DFT results

* C4H9NO4Se [Pc], (001)-plane biaxial strain: -0.8%: r2SCAN+D3(BJ) longest H bond length in the first coordination shell 1.092 Å, lattice strain Δd/d_0 of the (001) planes 0.867 %
* Pt3SnTe8 [P2/m]: SCAN (remark: doubtful: it includes the strain energy of another functional's geometry) heat of formation -0.41 eV atom⁻¹
* FeIrTiZn [F-43m], two-up, two-down spin sequence: r2SCAN (remark: doubtful) total energy with respect to the ferromagnetically initialised state -17.08 meV per Fe atom
* BiO2 [Fm-3m]: MACE-MPA-0 (machine-learned potential) average volume per atom 14.2 A^3/atom; vs measured: BiO2 (P21/m): volume = 23.80 Å³/atom (298 K, diffraction)
* ordered ZnS0.5Se0.25Te0.25 [Pm], (001) plane strained biaxially by -2.4%, remaining dimensions unchanged: r2SCAN harmonic average of the effective mass of holes over crystal directions 0.335 m0, E(ε) − E(0) 13.21 meV/atom, average in-plane stress (tensile positive) -4.123 GPa
* Co2Pd3Pt3 [Fmmm]: HISS (remark: not the ground state) calculated energy band gap 0.00 eV
* AsBaO8PSr2 [R3m]: HSE06 calculated energy band gap 6.32 eV
* Ru5Ni2Ge4 [P3m1]: vdW-DF3-opt2 calculated energy band gap 0.00 eV
* rutile TiO2 [P42/mnm]: PET-OMat-S (machine-learned potential) maximum zone-centre phonon frequency ω_max of the modelled cell 771.0 cm-1
* ZrFe5B2 [Immm], no spin: r2SCAN near-Fermi-level density of states (DOS, window half-width ≈ 0.2 eV) 1.500 states/eV per atom, ΔE relative to the FM-initialized calculation 696.2 meV per Fe atom
* silver lanthanum tungstate [I-4], under uniaxial strain of +1% in the [110] direction: r2SCAN E(ε) − E(0) 0.304 meV/atom, σ (uniaxial, tension positive) 0.832 GPa
* CdInLiSe3 [Cm]: PBEsol (remark: without LO-TO splitting) highest optical phonon frequency at Γ 382 cm-1
* ordered Mg0.5Zn0.5O [Pmmn]: r2SCAN heat of formation -2.30 eV atom⁻¹
* Zr5SnSi2 [I4/mcm]: PBEsol near-Fermi-level density of states (DOS, window half-width ≈ 0.4 eV) 0.964 states/eV per atom
* ordered CdSnS0.5Te1.5 [P4mm]: PET-OMat-S (machine-learned potential) (remark: without LO-TO splitting) highest optical phonon frequency at Γ 230 cm-1
* TiAu6Pb [C2/m]: r2SCAN mean nearest-neighbor separation 2.844 Å, unit cell dimension b 3.917 Å, lattice parameter c 9.421 Å, β (conventional cell) 112.1 deg, average of the 12 shortest interatomic distances from the Pb site 3.217 Å